Simulation summary

CaNiGeH [P4/nmm], ε_biax = -0.5% in the (100) plane by PBEsol → lattice constant c 7.523 Å, crystal density 4.896 g cm⁻³, mean nearest-neighbour distance 2.297 Å, min. H–1NN distance 2.274 Å, largest H–ligand distance in the first coordination shell 2.280 Å, out-of-plane strain normal to (100) 0.246 % [measured: unstrained CaNiGeH (P4/nmm): a = 3.999, c = 7.76 Å (diffraction)]
Hf2ZrNb2N5 [I4mm], -0.8% biaxial strain in the (100) plane by PBE → lattice constant c 22.42 Å, crystal density 10.35 g cm⁻³, mean nearest-neighbour distance 2.223 Å, min. N–1NN distance 2.190 Å, largest N–ligand distance in the first coordination shell 2.315 Å, out-of-plane strain normal to (100) 0.552 %
ordered Sc0.5Al0.5N [P4/mmm], ε_biax = +1.2% in the (100) plane by PBEsol → lattice constant c 4.367 Å, crystal density 4.091 g cm⁻³, mean nearest-neighbour distance 2.155 Å, min. Al–1NN distance 2.155 Å, largest Al–ligand distance in the first coordination shell 2.183 Å, out-of-plane strain normal to (100) -0.461 %
PbSiP2 [R3m], ε_biax = -0.8% in the (0001) plane by PBE+D3(BJ) (remark: doubtful) → lattice constant c 25.32 Å
Au6CdZrSe6 [R3], at 2 GPa by PBEsol (remark: doubtful) → lattice constant c 19.51 Å, largest Zr–ligand distance in the first coordination shell 3.002 Å
PdCo2Si6 [P-3m1], ε_biax = -1.5% in the (10-10) plane by LDA → lattice constant c 9.612 Å, crystal density 5.506 g cm⁻³, mean nearest-neighbour distance 2.270 Å, min. Pd–1NN distance 2.413 Å, largest Pd–ligand distance in the first coordination shell 2.562 Å, out-of-plane strain normal to (10-10) 1.973 %
Tl2Te5 [I4/m], ε_biax = +1.6% in the (110) plane by PBEsol → lattice constant c 7.501 Å, crystal density 7.260 g cm⁻³, mean nearest-neighbour distance 2.915 Å, min. Tl–1NN distance 2.898 Å, largest Tl–ligand distance in the first coordination shell 2.904 Å, out-of-plane strain normal to (110) -0.651 %
Cs2SnCdI6 [P4/m], ε_biax = +0.75% in the (100) plane by PBE → lattice constant c 6.401 Å, crystal density 4.496 g cm⁻³, mean nearest-neighbour distance 3.249 Å, min. Sn–1NN distance 3.165 Å, largest Sn–ligand distance in the first coordination shell 3.200 Å, out-of-plane strain normal to (100) -0.821 %